Simulation summary

the Pt$_{2}$Si$_{3}$ (0001) surface (space group P6$_{3}$/mmc) (18.1 Å film) was studied in GGA-PBE, where its work function equals 4.33 eV.
The neutral point defect V$_{\mathrm{N}}$ in rock-salt hafnium nitride (32-atom cell) was studied in r²SCAN, where its DOS near E$_{F}$ (about ±0.4 eV) equals 0.293 states/eV per atom.
Measurements on bulk InN (P63mc) find a band gap of 0.7 eV (photoluminescence). The (10$\bar{1}$0) surface of indium nitride (InN) (6.1 Å film) was studied in HSE, where its calculated minimum vertical band gap equals 1.336 eV.
When CoSbS (P213) is measured, a = 5.844 Å (ullmannite type, high-pressure modification, 298 K) and the density is 7.08 g/cm³ (ullmannite type, 298 K, high-pressure modification, X-ray density). cobalt antimony sulfide (CoSbS) (space group P2$_{1}$3) was studied in GGA-PBE, where its unit cell dimension a equals 5.844 Å, its ρ$_{calc}$ equals 7.081 g/cm3, its mean NN distance equals 2.395 Å and its minimum distance between any two atoms equals 2.329 Å.
Within r²SCAN+D3(BJ), V substituting for Zr in a sheet of TiZrNTe2 (1 in 7) (remark: doubtful) is found to have a work function of 4.47 eV.
Measurements on bulk CuGaO2 (phase not stated) find an optical gap of 3.6 eV (direct absorption edge, at F and L points). the 2H delafossite copper gallium oxide (10$\bar{1}$0) surface (7.6 Å film) was studied in GGA-PBEsol, where its calculated VBM–CBM gap equals 0.72 eV.
Within DFT-LDA, the (001) surface of ruthenarsenite (ruthenium arsenide) (9.5 Å film) is found to have a DOS near E$_{F}$ (about ±0.2 eV) of 0.769 states/eV per atom.
A neutral Al vacancy in Mg2GaAl3O8 (space group R-3m) (28-atom cell) was studied in r²SCAN, where its average displacement of first-nearest-neighbor atoms away from the defect site equals 0.192 Å and its max. displacement of host atoms equals 0.255 Å.